r²SCAN predicts that 6H-SiC (P63mc) (started as P63mc) has a V/N of 10.3 Å3/atom. Measurements on it find a volume of 10.36 Å³/atom (6-layer polytype, diffraction). GGA-PBEsol gives PbZrO₂Se (#123) (at 3 GPa) a conduction-band effective mass of 0.12 m_e. MACE-MPA-0 (machine-learned potential) gives MgCd2O3 (P3m1) a V/N of 15.4 Å3/atom. GGA-PBEsol predicts that minrecordite CaZnC₂O₆ has a V/N of 10.7 Å3/atom. MACE-MPA-0 (machine-learned potential) gives Fe₄O₅ (#63) a V/N of 10.7 Å3/atom. Experimentally, Fe4O5 (Cmcm) has a volume of 9.94 Å³/atom (diffraction). PET-OMat-S+D3(BJ) (machine-learned potential) predicts that ZnSnS₃ (#156) (started as Cm) has a V/N of 22.3 Å3/atom. r2SCAN+rVV10 predicts that EuTe (europium monotelluride) (#225) has a Fermi velocity averaged over the Fermi surface of 1.514 10⁵ m/s, an isotropic shear modulus μ (Hill approximation) of 24.81 GPa, an aggregate Young's modulus Y (VRH) of 61.38 GPa, an elastic modulus C11 of 105.2 GPa, an elastic modulus C12 of 5.79 GPa and an elastic modulus C44 of 14.95 GPa. Measurements on EuTe (Fm-3m) find a C11 of 93.6 GPa (single crystal, 77.6 K, ultrasonic velocities), a C12 of 6.7 GPa (single crystal, 77.6 K, ultrasonic velocities) and a C44 of 16.3 GPa (single crystal, 77.6 K, ultrasonic velocities). SevenNet-l3i5+D3(BJ) (machine-learned potential) gives MgZnHgTe₃ (#44) a V/N of 32.1 Å3/atom. r²SCAN gives Ta₃WN₄ (#44) (-2% biaxial strain in the (010) plane) a cell parameter a of 2.872 Å, a b lattice parameter of 11.62 Å, a lattice parameter c of 4.957 Å, a crystal density of 15.71 g cm⁻³, an average nearest-neighbour interatomic distance of 2.194 Å and a minimum first-shell coordination distance d_min of Ta of 2.189 Å. HSE06@PBE gives CsRbFCl (#99) (+1.5% uniaxial strain along [110], other dimensions held) a theoretical E_g (direct) of 6.231 eV. r²SCAN predicts that L12 Ag₃In has a V/N of 18.4 Å3/atom. When Ag3In (Pm-3m) is measured, the volume is 17.79 Å³/atom (diffraction). GGA-PBEsol predicts that Al4P3As (I-42m) (-1% biaxial strain in the (001) plane) has a cell parameter a of 5.467 Å, a lattice parameter c of 11.15 Å, a crystal density of 2.747 g cm⁻³, an average nearest-neighbour interatomic distance of 2.372 Å, a minimum first-shell coordination distance d_min of P of 2.360 Å and a largest P–ligand distance in the first coordination shell of 2.370 Å. HSE06@PBE gives Na₂In₂GeS₆ (#9) (+1.6% uniaxial strain along [001]) a theoretical E_g (direct) of 3.356 eV. In experiments on unstrained Na2In2GeS6 (Cc), the band gap is 3.17 eV (powder, 298 K, UV-vis diffuse reflectance). HSEsol gives PbSe (lead monoselenide) (#63) a theoretical E_g (direct) of 1.333 eV. As measured, PbSe (rocksalt, Fm-3m) has a smallest direct gap of 0.29 eV (300 K). GGA-PBEsol predicts that Ta₃AlC₂ MAX phase (+2% uniaxial strain along [0001], other dimensions held) has a theoretical energy band gap of 0.00 eV. PBE+D3(BJ) predicts that a 2D sheet of HfSe₂ (hafnium(IV) selenide) (remark: without LO-TO splitting) has a maximum zone-center phonon frequency (no LO-TO splitting) of 225 cm^-1.